r2SCAN meta-GGA run on AuPb₂ (I4/mcm) finished: ΔH_f = -0.08 eV atom⁻¹; vs lab value: formation enthalpy = -9.61 kJ/mol (at 298 K, by solution calorimetry in liquid lead)
r2SCAN meta-GGA run on MgPd2Al2 (P-3m1) finished: ω_p = 6.68 eV, √⟨v_F²⟩ = 9.19 ×10⁵ m/s, resistivity–mean free path product (ρλ) = 10.5 ×10⁻¹⁶ Ω m², minimum unscreened plasma frequency = 6.67 eV, ω_p,max = 6.69 eV, ρ_0λ along the best axis = 10.4 ×10⁻¹⁶ Ω m²
r2SCAN meta-GGA run on FeNiIrZn (I-4m2) finished: ω_p = 5.47 eV, √⟨v_F²⟩ = 6.38 ×10⁵ m/s, resistivity–mean free path product (ρλ) = 11.8 ×10⁻¹⁶ Ω m², minimum unscreened plasma frequency = 4.50 eV, ω_p,max = 7.03 eV, ρ_0λ along the best axis = 6.17 ×10⁻¹⁶ Ω m²
r²SCAN+rVV10 run on ordered LaSb₀.₂₅As₀.₅P₀.₂₅ (P2/m) finished: DOS(E_F) = 0.033 per eV per atom
r²SCAN+U run on lithium cerium tetraphosphate (LiCeP₄O₁₂) (C2/c) finished: electron occupation of the 2p subshell per oxygen atom = 4.8, oxygen 2p band centre (filled states only, valence band top at zero) = -5.33 eV
r2SCAN meta-GGA run on Pd₉Zn₂Sb (P4/mmm) finished: calculated electronic band gap E_g with SOC included = 0.00 eV
r2SCAN meta-GGA run on Y₃Ir₂Cu₂Si₄ (Immm) finished: ΔH_f = -0.94 eV atom⁻¹
r2SCAN meta-GGA run on Hf₅Sn₂C₃ (R-3m) finished: C11 = 313 GPa, C12 = 84.3 GPa, C13 = 88.8 GPa, C33 = 305 GPa, C44 = 111 GPa, C14 = -1.0 GPa
r²SCAN+U run on YCoF₆ (C2) finished: principal EFG component V_zz at the Y site = -4.05 ×10²¹ V/m², η_Q(Y) = 0.12, principal EFG component V_zz at the Co site = 23.1 ×10²¹ V/m², η_Q(Co) = 0.07, unsigned quadrupole coupling constant (QCC) of Co = 235 MHz, highest nuclear quadrupole resonance frequency of cobalt = 50.3 MHz
r²SCAN + spin-orbit coupling run on C₃H₇KN₈O₄ (P-1) finished: SOC-corrected r2SCAN band gap = 3.37 eV
r²SCAN+rVV10 run on Rb₂CeBr₆ (P2₁/c) finished: n-type DOS effective mass = 38 m_e, electron effective density of states (Nc) at 300 K = 5.8e+21 per cm³, energy separation between the two lowest conduction bands = 0.00 eV, hole effective mass = 3.0 m_e, m*_DOS,h = 8.2 m_e, effective DOS N_v (T = 300 K) = 5.9e+20 per cm³
r2SCAN meta-GGA run on Ca₂YIn (P4mm) finished: ω_p = 2.36 eV, √⟨v_F²⟩ = 3.12 ×10⁵ m/s, resistivity–mean free path product (ρλ) = 31.3 ×10⁻¹⁶ Ω m², minimum unscreened plasma frequency = 2.24 eV, ω_p,max = 2.42 eV, ρ_0λ along the best axis = 30.9 ×10⁻¹⁶ Ω m²
r²SCAN+U+rVV10 run on ordered Hf₀.₅Ti₀.₅I₃ (C2/m) finished: linear pressure coefficient of E_g = -83.0 meV/GPa, calculated ∂E_g/∂(ln V) = 1.00 eV, calculated a_V (lowest direct gap) = 1.02 eV, log-log slope of magnetic moment versus volume = 0.08, hydrostatic bulk modulus = 12.0 GPa
r²SCAN + spin-orbit coupling run on Y₆MoO₁₂ (R-3) finished: spin splitting ΔE_VB = 0.00 meV, spin-splitting coefficient α_VB = 0.00 eV Å, spin splitting Δ_CB = 0.00 meV, CB spin-splitting coefficient α = 0.00 eV Å
HSE06 hybrid DFT run on RaFeAtO₆ (P312) finished: largest unsigned sphere-projected magnetic moment among iron sites = 4.05 μ_B
r²SCAN+U run on NpTaO4 (P2/c) finished: volume per atom = 13.4 Å^3/atom
r2SCAN meta-GGA run on ScFeRhIr (F-43m) finished: absorption cross section per unit volume of a small sphere in water from 400 to 700 nm = 13 μm²/μm³, absorption cross section per unit volume of a small sphere in water from 700 to 1350 nm = 4.1 μm²/μm³
r2SCAN meta-GGA run on Ra₂Am(BO₃)₂ (C2/m) finished: DOS(E_F) = 0.060 per eV per atom
r2SCAN meta-GGA run on CaHf(PO₄)₂ (P-3m1) finished: principal EFG component V_zz at the Ca site = -2.49 ×10²¹ V/m², η_Q(Ca) = 0.00, unsigned quadrupole coupling constant (QCC) of Ca = 2.45 MHz, highest nuclear quadrupole resonance frequency of calcium = 0.526 MHz, principal EFG component V_zz at the Hf site = -15.4 ×10²¹ V/m², η_Q(Hf) = 0.00
r2SCAN meta-GGA run on KPaO2S (P4mm) finished: calculated minimum vertical gap between the valence and conduction bands = 2.71 eV, calculated electronic band gap E_g with SOC included = 2.11 eV
r2SCAN meta-GGA run on BaAgAu₄Sn₂ (R-3m) finished: bulk modulus K = 64 GPa
r²SCAN+rVV10 run on tetragonal potassium hexachlorostannate finished: n-type DOS effective mass = 0.60 m_e, electron effective density of states (Nc) at 300 K = 1.2e+19 per cm³, energy separation between the two lowest conduction bands = 0.82 eV, hole effective mass = 2.6 m_e, m*_DOS,h = 5.6 m_e, effective DOS N_v (T = 300 K) = 3.4e+20 per cm³
r2SCAN meta-GGA run on barium metasilicate (BaSiO₃) (C2/c) finished: electron effective mass at 2° from c* = 0.52 m_e, electron effective mass perpendicular to that direction = 0.47 m_e
HSE06 hybrid DFT run on CsRbSe (Pnma) finished: calculated electronic band gap = 2.95 eV